| Formula | Space group | measured | Theory | Result |
|---|---|---|---|---|
| ilmenite-type NiMnO3 | - | NiMnO3 (rhombohedral, R-3): band gap 2.2 eV (nanostructure, UV-visible absorption) | r2SCAN+rVV10 | theoretical band gap 1.76 eV |
| LiZrPdTl | #216 | - | r2SCAN+rVV10 | E_f -0.47 eV atom⁻¹ |